DFT results

Sr₃Ag₂Zn₂P₄ (space group P3̄m1) by TM → DOS within ~0.4 eV of EF 0.102 states/eV per atom
NiCo5Ge3 (space group P63/mcm), at 4 GPa by PBEsol → DOS within ~0.4 eV of EF 1.054 states/eV per atom, degree of spin polarisation around EF -14.91 %, maximum local spin moment 0.451 Bohr magnetons
VSn4S4Se6 (space group P3m1) by LDA → DOS within ~0.4 eV of EF 0.319 states/eV per atom, degree of spin polarisation around EF 55.30 %, maximum local spin moment 1.302 Bohr magnetons
Ni2Si3Ge (space group Pn-3m) by r2SCAN → DOS within ~0.4 eV of EF 0.253 states/eV per atom
ordered Zr₀.₅Ti₁.₅CoNiGe₂ (space group Pm), 6 GPa by HSE06 → DOS within ~0.4 eV of EF 0.437 states/eV per atom
Ba₄Au₈SnBiAs₆ (space group I4̄2m) by r2SCAN → DOS within ~0.4 eV of EF 0.326 states/eV per atom
In₃Se₃S (space group R3̄m) by HSE06 → DOS within ~0.4 eV of EF 0.290 states/eV per atom
ordered ZrSe₁.₂Te₀.₈ (space group P3̄m1), +1% (0001) biaxial strain, out-of-plane dimension fixed by HSE06 → DOS within ~0.4 eV of EF 0.169 states/eV per atom
Ti₂TaMoC₃ (space group P1̄), +1% (010) biaxial strain, out-of-plane dimension fixed by HSE06 → DOS within ~0.4 eV of EF 0.329 states/eV per atom, total energy per atom referenced to zero strain 3.972 meV per atom, mean in-plane stress (negative in compression) 5.442 GPa
beta-tin elemental silicon by rev-vdW-DF2 → DOS within ~0.4 eV of EF 0.360 states/eV per atom, structural energy difference relative to the Pm3̄m form -48.26 meV per atom
Ga6N3PAs2 (space group P3m1) by LDA → DOS within ~0.4 eV of EF 0.089 states/eV per atom
WCr₂PtC (space group P4/mmm), (001) biaxial strain, ε = -0.5% by PBEsol+SOC → DOS within ~0.4 eV of EF 0.920 states/eV per atom, maximum local spin moment 1.159 Bohr magnetons, largest orbital moment magnitude on any atom 0.006 Bohr magnetons
In₂Sc₃Ga₂P₇ (space group I4mm) by vdW-DF-C09 → DOS within ~0.4 eV of EF 0.350 states/eV per atom
TaMoW₂Co₈ (space group P3m1) by HISS+SOC (remark: doubtful: the average over energy may be far from the value at the Fermi level itself, and can even change the other way) → DOS within ~0.4 eV of EF 0.539 states/eV per atom
Ca₂FeO₃Cl (space group P4/nmm), (001) biaxial strain, ε = +1% by r2SCAN → DOS within ~0.4 eV of EF 0.120 states/eV per atom, degree of spin polarisation around EF -48.98 %, maximum local spin moment 3.962 Bohr magnetons, total energy per atom referenced to zero strain 1.681 meV per atom, mean in-plane stress (negative in compression) 2.023 GPa; vs lab value: Ca2FeO3Cl (P4/nmm): ordered moment 3.89 μB (for Fe, at 4 K, by neutron diffraction, on a powder)
Cr2VNb2N5 (space group P-1), C2/m order by HSE06 → DOS within ~0.4 eV of EF 0.186 states/eV per atom, degree of spin polarisation around EF 41.00 %, maximum local spin moment 2.555 Bohr magnetons
C₂₆H₁₂Br₄FeO₂S₁₂ (space group C2/c), (001) biaxial strain, ε = +1% by rVV10 → DOS within ~0.4 eV of EF 0.108 states/eV per atom, degree of spin polarisation around EF -42.40 %, maximum local spin moment 3.645 Bohr magnetons, total energy per atom referenced to zero strain -0.019 meV per atom, mean in-plane stress (negative in compression) 0.120 GPa
Co6Sn5Al (space group Cmmm), no spin by r2SCAN+rVV10 → DOS within ~0.4 eV of EF 0.904 states/eV per atom
Sc3Hf2ZrRu3Ir3 (space group Imm2), -0.75% biaxial strain in the (010) plane by PBEsol → DOS within ~0.4 eV of EF 0.323 states/eV per atom, total energy per atom referenced to zero strain 1.953 meV per atom, mean in-plane stress (negative in compression) -2.599 GPa
CrCdO6I (space group P-31m) by PBEsol (remark: doubtful) → DOS within ~0.4 eV of EF 0.432 states/eV per atom, degree of spin polarisation around EF 50.61 %
UMn₄Al₈ (space group I4/mmm) by r2SCAN → DOS within ~0.4 eV of EF 0.614 states/eV per atom, degree of spin polarisation around EF -12.66 %, maximum local spin moment 2.746 Bohr magnetons
ZrIr (space group Pmma) by r2SCAN → DOS within ~0.4 eV of EF 0.625 states/eV per atom
Fe₃CoNi₈ (space group Cmmm), (001) biaxial strain, ε = +1.5% by r2SCAN+rVV10 → DOS within ~0.4 eV of EF 0.532 states/eV per atom, degree of spin polarisation around EF -47.35 %, maximum local spin moment 3.135 Bohr magnetons
MnTl₁₂ (space group Im3̄) by PBEsol → DOS within ~0.4 eV of EF 0.544 states/eV per atom, degree of spin polarisation around EF -16.76 %, maximum local spin moment 3.954 Bohr magnetons